{"compound": "Zr2Ta3Ir", "space_group": "R-3m", "method": "PBEsol", "product of resistivity and electron mean free path in the ab plane [10⁻¹⁶ Ω m²]": 21.98, "out-of-plane (c-axis) ρλ product [10⁻¹⁶ Ω m²]": 14.53, "Voigt-Reuss-Hill Poisson ratio ν_VRH": 0.316, "polycrystalline P-wave velocity [km s⁻¹]": 4.721, "aggregate shear-wave velocity VS [km s⁻¹]": 2.449, "Debye temperature from elastic constants [K]": 306.3}
{"compound": "RbCu₃S₂", "space_group": "C2/m, no. 12", "method": "LDA", "volume per atom [A^3/atom]": 17.2}
{"compound": "NaBrF₂", "space_group": "P6₃/mmc, no. 194", "method": "BLYP", "remark": "doubtful: the cell is unstable against strain in DFT", "elastic modulus C11 [GPa]": 36.58, "elastic modulus C12 [GPa]": 13.26, "elastic modulus C13 [GPa]": 20.58, "elastic modulus C33 [GPa]": 71.80, "elastic modulus C44 [GPa]": -1.58}
{"compound": "Li₂SiTeO₆", "space_group": "R3, no. 146", "method": "HSE06", "calculated band gap [eV]": 5.56}
{"compound": "Pt₂Rh₃Au₄", "space_group": "Fmm2, no. 42", "method": "LDA", "remark": "doubtful: it includes the strain energy of another functional's geometry", "formation energy referenced to the I4/mmm phases of Pt₅Au₄ and Rh₅Au₄ [meV per atom]": 12.83}
{"compound": "Al₄N₂PAs", "space_group": "R3m, no. 160", "method": "MACE-MPA-0 (machine-learned potential)", "volume per atom [A^3/atom]": 15.6}
{"compound": "ordered Ba₀.₅Sr₀.₅Cl₂", "space_group": "R-3m, no. 166", "method": "PBEsol", "volume per atom [A^3/atom]": 29.5}
{"compound": "CaLu₂Au₃", "space_group": "P4/mmm, no. 123", "method": "HSE06", "remark": "doubtful: it includes the strain energy of another functional's geometry", "ΔEf [eV atom⁻¹]": -0.84}
{"compound": "Rb2KTeH", "space_group": "P4/mmm", "system": "+3% uniaxial strain along [100], other dimensions held", "method": "HSE06", "calculated direct band gap [eV]": 3.323}
{"compound": "B₅N₂As₃", "space_group": "R3m, no. 160", "method": "HSE06", "remark": "doubtful", "calculated band gap [eV]": 0.44}
{"compound": "Mg3Hf2Ru", "space_group": "P4/mmm", "method": "PBEsol", "out-of-plane (c-axis) ρλ product [10⁻¹⁶ Ω m²]": 23.32}
{"compound": "Ag₂ZnSiS₂Se₂", "space_group": "Fmm2, no. 42", "method": "HSE06", "volume per atom [A^3/atom]": 22.7}
{"compound": "FrGaO₂", "space_group": "I-42d, no. 122", "method": "HSE06", "calculated direct band gap [eV]": 4.520}
{"compound": "ZnLi₃", "space_group": "Pm-3m, no. 221", "method": "PBEsol", "remark": "without LO-TO splitting", "highest optical phonon frequency at Γ [cm^-1]": 408}
{"compound": "LuTaAs₂", "space_group": "P6₃/mmc, no. 194", "method": "r2SCAN", "density of states N(E) averaged over approximately EF ± 0.2 eV [states/eV per atom]": 0.052}
{"compound": "BiSeO", "space_group": "I4/mmm, no. 139", "method": "PBEsol+D3", "elastic modulus C13 [GPa]": 47.89, "elastic modulus C33 [GPa]": 123.5, "elastic modulus C44 [GPa]": 1.78, "Voigt-Reuss-Hill Poisson ratio ν_VRH": 0.407}
{"compound": "CuZn₅", "space_group": "R32, no. 155", "method": "PBEsol", "remark": "without LO-TO splitting", "highest optical phonon frequency at Γ [cm^-1]": 234}
{"compound": "Ti₂Se₃", "space_group": "R-3c, no. 167", "system": "(0001) biaxial strain, ε = +1%", "method": "HISS", "remark": "without LO-TO splitting", "highest optical phonon frequency at Γ [cm^-1]": 389}
{"compound": "LaTi2Ge4", "space_group": "I4/mmm", "method": "PBEsol", "bulk modulus K [GPa]": 104}
{"compound": "Pd4Pt2Ge3", "space_group": "Amm2", "method": "BEEF-vdW", "remark": "doubtful: the cell and its end members may not have kept one structure", "formation energy referenced to the P-62m phases of Pt₂Ge and Pd₂Ge [meV per atom]": -31.97}
{"compound": "Sn3SiGe4", "space_group": "Cm", "system": "-3% uniaxial strain along [001]", "method": "PBEsol", "density of states N(E) averaged over approximately EF ± 0.2 eV [states/eV per atom]": 0.124, "strain energy per atom [meV per atom]": 5.571, "tension-positive uniaxial stress [GPa]": -2.095}
{"compound": "Cr₅S₄", "space_group": "I4/m, no. 87", "method": "PBEsol", "remark": "not the ground state", "density of states N(E) averaged over approximately EF ± 0.2 eV [states/eV per atom]": 0.907, "spin polarization ratio near the Fermi energy [%]": 13.92, "polycrystalline shear modulus in the Voigt-Reuss-Hill approximation [GPa]": 90.15, "VRH Young's modulus [GPa]": 220.5, "elastic modulus C11 [GPa]": 219.1, "elastic modulus C12 [GPa]": 86.61}
{"compound": "Ag₃NbSeTe₃", "space_group": "R3m, no. 160", "method": "r2SCAN", "lowest zone-center optical phonon frequency (negative if imaginary) [cm^-1]": 36.63, "mean clamped-ion dielectric constant": 6.469, "orientationally averaged refractive index in the long-wavelength limit": 2.543}
{"compound": "Ruddlesden-Popper Sr₂TiO₄", "space_group": "I4/mmm, no. 139", "system": "applied [100]–[001] shear of +1.5%", "method": "HISS", "calculated band gap [eV]": 4.25, "observed": "unstrained Sr2TiO4 (I4/mmm): band gap = 3.25 eV (powder, photoelectrochemical photocurrent spectrum)"}